## CaSb2TiO6 (R3)
MS1 results
volume: 15.5 Å³ per atom

## CaAuMnSi2 (I-4m2)
HSE03 results
volume: 18.7 Å³ per atom

## AgSnF6 (P-1)
DFT (LDA) results
remark: doubtful
volume: 13.1 Å³ per atom
experiment: volume 14.73 Å³/atom (diffraction)

## Au5Pd (R32)
SevenNet-l3i5 (machine-learned potential) results
volume: 17.7 Å³ per atom

## In4NSbPAs (Cm), -0.75% uniaxial strain along [010]
PET-OMat-S+D3(BJ) (machine-learned potential) results
volume: 25.2 Å³ per atom

## NbSnS2Se2 (P-6m2), at 1 GPa
DFT (LDA) results
volume: 20.2 Å³ per atom

## Be5Cu (F-43m)
OFR2 results
volume: 8.5 Å³ per atom

## La2Y2O4TeSe (Amm2)
DFT (PBEsol) results
volume: 19.4 Å³ per atom

## ordered Cd0.25Zn0.75Te0.25S0.75 (Amm2)
Stillinger-Weber (force field) results
volume: 23.1 Å³ per atom

## SrMgBr2 (R-3m)
r2SCAN-L results
volume: 46.9 Å³ per atom

## ordered Sc0.5Al0.5N (R-3m), at 2.5 GPa
GAM results
volume: 9.9 Å³ per atom

## Mg3Ir2RuIn3 (P-62m)
MS-PBEl results
volume: 17.5 Å³ per atom

## SrNi2In3 (P6/mmm)
WC results
volume: 20.6 Å³ per atom

## La3FeBi (R3m)
AM05 results
volume: 28.1 Å³ per atom

## HgZn3O4 (P-4m2)
revTPSS results
volume: 13.2 Å³ per atom

## ordered Ga0.5Al0.5As0.75Sb0.25 (Cmm2), +2% uniaxial strain along [010]
DFT (r2SCAN) results
volume: 24.6 Å³ per atom

## Li2TiI6 (R-3)
r2SCAN+D3(BJ) results
volume: 32.4 Å³ per atom

## Sr3S2Se (P-3m1)
revTPSS results
volume: 28.7 Å³ per atom

## CsZnSb (P63/mmc)
DFT (PBEsol) results
volume: 34.9 Å³ per atom

## hexagonal close-packed Pd
DFT (LDA) results
volume: 14.2 Å³ per atom
experiment: Pd (Fm-3m): volume 14.71 Å³/atom (diffraction)

## ordered Cd0.25Hg0.75S0.75Se0.25 (R3m)
Stillinger-Weber (force field) results
volume: 25.8 Å³ per atom

## MgGa2TeSe3 (P1)
DFT (PBEsol) results
volume: 26.6 Å³ per atom

## ZnN (F-43m)
hybrid DFT (HSE06) results
volume: 11.8 Å³ per atom

## Mg2GeSe4 (I-42m)
r2SCAN+SOC results
volume: 27.7 Å³ per atom